With r2SCAN, we obtain for Sr2Ca2As2O (I4/mmm) (1 + 1 superlattice) a volume per atom of 25.8 Å³ per atom. Calculations on ordered ZnTe0.25Se0.25S0.5 (P-4m2) (2 + 2 superlattice) with PBE yield a volume per atom of 23.2 Å³ per atom. With r2SCAN, we obtain for WMo3 (P4/mmm) a volume per atom of 15.7 Å³ per atom. With PBEsol, we obtain for Cs2CdPbCl6 (Fm-3m) a volume per atom of 31.6 Å³ per atom. Experiment gives InNb3 (Pm-3n) a volume of 18.64 Å³/atom (diffraction). With PBEsol, we obtain for InNb3 (Pm-3n) a volume per atom of 18.1 Å³ per atom. As measured, Cu2MnIn (Fm-3m) has a volume of 14.80 Å³/atom (diffraction). With PBEsol, we obtain for L21 Cu2MnIn a volume per atom of 14.1 Å³ per atom. Measurements on BaTiO3 (P4mm) find a volume of 12.81 Å³/atom (298 K, diffraction). Calculations on tetragonal barium titanate with rigid-ion Morse (force field) (remark: doubtful) yield a volume per atom of 12.8 Å³ per atom. Calculations on ordered Hf0.5Zr0.5SeTe (Cm) (1 + 1 superlattice) with LDA yield a volume per atom of 25.6 Å³ per atom. Calculations on ScVAl2Sb2 (F222) with LDA yield a volume per atom of 18.4 Å³ per atom. Calculations on zinc-blende Si0.5Ge0.5 (F-43m) (1 + 1 superlattice) with LAK yield a volume per atom of 22.2 Å³ per atom. With PET-OMAD-S (machine-learned potential), we obtain for AgPt (P4/mmm) (1 + 1 superlattice) a volume per atom of 15.7 Å³ per atom. Calculations on ZrWSn2S8 (C2/m) with r2SCAN yield a volume per atom of 23.5 Å³ per atom. Calculations on CoPdNi (P3m1) with PBEsol yield a volume per atom of 12.0 Å³ per atom. With SevenNet-l3i5 (machine-learned potential), we obtain for ordered ZnAl0.5In0.5PS (R3m) (1 + 1 superlattice) a volume per atom of 22.1 Å³ per atom. Calculations on TaVC2 (Imm2) with PET-OMat-S (machine-learned potential) yield a volume per atom of 10.5 Å³ per atom. Calculations on PrTaTe (P4/nmm) with PBEsol yield a volume per atom of 23.3 Å³ per atom.